crystal & symmetry & functional & Reuss bulk modulus at 300 K by r2SCAN [GPa] & expt. \\
\hline
DyWB4 & Pbam, No. 55 & r2SCAN, Reuss's bound at 300 K & 224.6 & - \\
RbNbWO6 & P41 & r2SCAN, Reuss's bound at 300 K & 87.5 & - \\
Ca2RhH6 & Fm-3m, No. 225 & r2SCAN, Reuss's bound at 300 K & 51.8 & - \\
LaCo4B4 & P42/n, No. 86 & r2SCAN, Reuss's bound at 300 K & 206.3 & - \\
Ni2Si3P5 & Imm2, No. 44 & r2SCAN, Reuss's bound at 300 K & 106.3 & - \\
PrNi4Sn2 & I4/mcm, No. 140 & r2SCAN, Reuss's bound at 300 K & 123.3 & - \\
rock-salt TiC & Fm-3m & r2SCAN, Reuss's bound at 300 K & 253.9 & bulk modulus 240 GPa \\
MoP3 & Pnma, No. 62 & r2SCAN, Reuss's bound at 300 K & 142.6 & - \\
rock-salt SrS & Fm-3m & r2SCAN, Reuss's bound at 300 K & 50 & bulk modulus 58 GPa \\
langbeinite K2Mg2(SO4)3 & - & r2SCAN, Reuss's bound at 300 K & 56.1 & - \\
FeCoGaSi & F-43m, No. 216 & r2SCAN, Reuss's bound at 300 K & 178.2 & - \\
TmCo3B2 & P6/mmm, No. 191 & r2SCAN, Reuss's bound at 300 K & 206.9 & - \\
Heusler Ru2TiSn & Fm-3m, No. 225 & r2SCAN, Reuss's bound at 300 K & 219 & - \\
TlSe-type KInS2 & I4/mcm, No. 140 & r2SCAN, Reuss's bound at 300 K & 23 & - \\
TaRe & Pm-3m & r2SCAN, Reuss's bound at 300 K & 292 & - \\
thiogallate-type CdAl2S4 & - & r2SCAN, Reuss's bound at 300 K & 43 & bulk modulus 44.6 GPa (tetragonal) \\
La4Si3 & I-43d, No. 220 & r2SCAN, Reuss's bound at 300 K & 50.2 & - \\